MgZr2Al (P4/mmm, no. 123)
functional: rVV10
volume per atom: 20.6 Å^3/atom

zinc-blende ZnS (F-43m)
functional: BLYP+D3(BJ)
static ε_r: 8.9
experimental value: static permittivity = 8.3 (sphalerite, mineral)

layered hexagonal MgMoN2, (10-10) in-plane biaxial strain of +1.5%
functional: r²SCAN
volume per atom: 9.9 Å^3/atom
experimental value: unstrained MgMoN2 (P63/mmc): volume = 9.68 Å³/atom (298 K, diffraction)

Ba2ZrPtO6 (Fm-3m)
functional: rSCAN
volume per atom: 13.8 Å^3/atom